First-principles data

## monoclinic zirconium dioxide
DFT-LDA results
theoretical energy band gap: 3.45 eV
lab value: band gap 5.5 eV

## ordered Ba$_{0.5}$Sr$_{0.5}$TiO$_{3}$ (#107), uniaxial strain ε = +3% along [100]
PET-OMAD-S (machine-learned potential) results
mean atomic volume: 12.4 Å³ per atom

## Pd3Cd3Al2 (Pmm2)
DFT (PBE) results
density of electronic states g(E) within roughly 0.2 eV on either side of the Fermi level: 0.337 states/eV per atom

## ordered K$_{0.5}$Li$_{0.5}$PbCl$_{3}$ (#123)
DFT (PBE) results
mean atomic volume: 36.3 Å³ per atom

## B3Al2Sb5 (I-4m2), +1% biaxial strain in the (001) plane, other dimensions held
CHGNet 0.3.0 (machine-learned potential) results
remark: doubtful: it relaxed to a cell whose proportions differ from the given one's by over 8%
strain energy E$_{s}$: 3.049 meV atom⁻¹
⟨σ$_{∥}$⟩ (tension positive): 2.063 GPa

## CsGeCl$_{3}$ (cesium germanium trichloride) (#160)
GW (G₀W₀@PBE) results
theoretical minimum vertical band gap: 2.545 eV

## TiW (#65), uniaxial strain ε = +3% along [010]
DFT (PBEsol) results
a-axis length: 3.114 Å
b-axis lattice constant: 4.639 Å
cell length c: 4.362 Å
crystallographic density D$_{x}$: 12.21 g cm⁻³
mean nearest-neighbour distance: 2.680 Å
shortest Ti–neighbor distance in the first coordination shell: 2.680 Å

## vacancy-ordered double perovskite cesium tellurium iodide, +2% [111] uniaxial strain, lateral dimensions fixed
MACE-MPA-0+D3(BJ) (machine-learned potential) results
strain energy E$_{s}$: 1.261 meV atom⁻¹
uniaxial stress σ (positive in tension): 0.425 GPa

## GeTeO$_{4}$ (#65)
DFT (PBE) results
mean atomic volume: 12.3 Å³ per atom

## In2O3 (C2/m), +0.5% uniaxial strain along [001]
DFT (PBEsol) results
a-axis length: 12.09 Å
b-axis lattice constant: 3.309 Å
cell length c: 6.898 Å
crystallographic density D$_{x}$: 6.962 g cm⁻³
mean nearest-neighbour distance: 2.092 Å
shortest In–neighbor distance in the first coordination shell: 2.061 Å
lab value: unstrained In2O3 (phase not stated): density 7.179 g/cm³ (cubic)

## millerite (nickel(II) sulfide) (#160), (0001) biaxial strain, ε = +1%
PET-MAD-S 1.6 (machine-learned potential) results
strain energy E$_{s}$: 1.831 meV atom⁻¹
⟨σ$_{∥}$⟩ (tension positive): 2.026 GPa

## Ru$_{2}$FePb (#225)
revPBE results
net spin moment: 1.06 Bohr magnetons per atom

## InAs (indium arsenide) (#71)
r2SCAN meta-GGA results
formation enthalpy: -0.16 eV atom⁻¹
lab value: InAs (F-43m): formation enthalpy -56.8 kJ/mol (298 K)

## Ti$_{4}$CN$_{3}$ (#12), (001) in-plane biaxial strain of +2.4%, no out-of-plane cell relaxation
DFT-LDA results
theoretical energy band gap: 0.00 eV

## CaZrTa$_{2}$O$_{8}$ (#5), (100) biaxial strain, ε = -0.5%
MACE-MPA-0 (machine-learned potential) results
mean atomic volume: 12.0 Å³ per atom

## Ru$_{5}$Co$_{4}$Ni (#123)
RPBE results
density of electronic states g(E) within roughly 0.2 eV on either side of the Fermi level: 1.572 states/eV per atom
near-E$_{F}$ spin polarization: -35.79 %
largest atomic spin magnetic moment: 1.440 Bohr magnetons